Simulation summary

| Compound | Space group | Case | Functional | Remark | Result | experiment |
|---|---|---|---|---|---|---|
| AlCrCl6 | C2 | - | DFT (r2SCAN) | - | cell volume per atom 23.4 Å³ per atom | - |
| Ag1 Co1 F5 | C2/c, No. 15 | - | hybrid DFT (HSE06) | - | largest local moment 3.14 Bohr magnetons; saturation magnetic polarisation Js 0.00 T; energy of the lowest non-ferromagnetic order relative to the ferromagnetic state -28 meV per magnetic atom | - |
| Co6 Ga1 Mn5(011̄2) surface | P3̄m1, No. 164 | - | DFT (r2SCAN) | - | γ_surf 2.48 J/m2 | - |
| Mn1 S2 Zn1 | P3m1, No. 156 | - | DFT (r2SCAN) | - | ΔHf -1.03 eV per atom | - |
| KCuHfS3 | Cmcm | - | hybrid DFT (HSE06) | - | computed E_gap 1.64 eV | optical gap 1.7 eV (roughly, at an unstated temperature, by diffuse reflectance, on a powder) |
| Ba1 Ge2 Mn2 | I4/mmm, No. 139 | - | DFT (r2SCAN) | - | incompressibility 57 GPa | - |
| As2 Ni4 Zr1 | P4₂/mnm, No. 136 | - | DFT (r2SCAN) | - | ΔHf -0.57 eV per atom | - |
| Al3 Mn1 Y2 | R3̄m, No. 166 | - | DFT (PBEsol) | - | ρ 4.53 g/cc; signed distance to the hull of all other phases (positive above) 37 meV per atom; DOS at the Fermi level 0.65 per eV per atom | - |
| Bi2 Ca3 O1 | Pbam, No. 55 | - | r2SCAN+rVV10 | - | net magnetic moment μ 0.00 μB per atom | - |
| paraelectric SbSI | Pnma | - | r2SCAN+rVV10 | - | net magnetic moment μ 0.00 μB per atom | - |
| CuInSnS₄ thiospinel | Imma, No. 74 | - | r2SCAN+rVV10 | - | net magnetic moment μ 0.00 μB per atom | - |
| Ge1 Y3 | Pnma, No. 62 | spin-restricted | DFT (r2SCAN) | - | incompressibility 55 GPa | - |
| As1 Co1 Mo1(112) surface | Pnma, No. 62 | - | DFT (r2SCAN) | - | γ_surf 1.49 J/m2 | - |
| Fe3Ni8 | C2/m | (113) surface | DFT (r2SCAN) | - | vacuum work function 4.99 eV | - |
| LuNiC2 | Cm | - | DFT (r2SCAN) | - | ΔHf -0.41 eV per atom | - |
| Cu2 Mg1 S1 Si1 Te3 | Cm, No. 8 | - | AMSET (on r2SCAN's bands) | - | electron mobility in the cell 239.5 cm2/V·s; hole mobility in the cell 117.7 cm2/V·s | - |
| H6 Pt1 Sr2 | I4/mmm, No. 139 | - | DFT (r2SCAN) | the crystal is unstable | ΔE for H₂ release 0.38 eV per molecule | - |
| C1 Se1 Y2 | P6₃/mmc, No. 194 | - | DFT (r2SCAN) | - | net magnetic moment μ 0.00 μB per atom | - |
| Al1 Li1 Te2 | I4̄2d, No. 122 | - | HSEsol | - | cell volume per atom 29.2 Å³ per atom | - |
| Li4 Ni5 O10 | P1̄, No. 2 | - | DFT (r2SCAN) | - | largest local moment 1.61 Bohr magnetons; saturation magnetic polarisation Js 0.00 T; energy of the lowest non-ferromagnetic order relative to the ferromagnetic state -5 meV per magnetic atom | - |
| Co4 Ge3 In1 | R3, No. 146 | - | DFT (r2SCAN) | - | largest local moment 0.90 Bohr magnetons; saturation magnetic polarisation Js 0.33 T; magnitude of the spin polarisation P at the Fermi energy 100 %; energy of the lowest non-ferromagnetic order relative to the ferromagnetic state 17 meV per magnetic atom | - |
| Co1 Mn1 N2 | R3̄m, No. 166 | - | DFT (r2SCAN) | the magnetic order is undecided | largest local moment 3.09 Bohr magnetons; saturation magnetic polarisation Js 0.00 T; magnitude of the spin polarisation P at the Fermi energy 0.00 % | - |
| Ga1 Mn1 Ni3 | C2/c, No. 15 | - | DFT (r2SCAN) | - | ρ 8.61 g/cc; signed distance to the hull of all other phases (positive above) 51 meV per atom; E_coh 4.28 eV per atom; DOS at the Fermi level 0.53 per eV per atom | - |
| Bi2HgO5 | Pbca | - | DFT (r2SCAN) | - | net magnetic moment μ 0.00 μB per atom | - |
| In1 K2 Na1 Sb2 | Cmce, No. 64 | - | r2SCAN+rVV10 | - | ΔHf -0.62 eV per atom | - |
| Ba2 O9 Ta5 | P4/mmm, No. 123 | - | DFT (r2SCAN) | - | ρ 10.35 g/cc; signed distance to the hull of all other phases (positive above) 15 meV per atom; E_coh 7.14 eV per atom; DOS at the Fermi level 0.13 per eV per atom | - |
| Co7 Fe3 | P4/mmm, No. 123 | - | DFT (r2SCAN) | - | ΔHf -0.13 eV per atom | - |
| Al2 Ti3 Zn2 | Cmmm, No. 65 | - | DFT (r2SCAN) | the magnetic order is undecided | net magnetic moment μ 0.00 μB per atom | - |
| Zn4Se3S | R3m | - | DFT (r2SCAN) | - | ΔE for loss of solid elemental Se 1.68 eV per Se atom; mass fraction released as Se in the first step 44.7 % | - |
| Mn1 Se5 Zn4(010) surface | Cm, No. 8 | - | DFT (r2SCAN) | - | γ_surf 0.44 J/m2 | - |
| Al1 O6 Sb1 Sr2 | Fm3̄m, No. 225 | - | diffusion Monte Carlo on cohesion (with LDA's fixed nodes) | - | DMC cohesive energy 5.471 eV per atom | - |
| ye'elimite (Ca₄Al₆O₁₂(SO₄)) | I4̄3m, No. 217 | - | DFT (r2SCAN) | - | ρ 2.70 g/cc; signed distance to the hull of all other phases (positive above) 37 meV per atom; E_coh 5.98 eV per atom | Ca4Al6O12(SO4) (cubic): density 2.61 g/cm³ |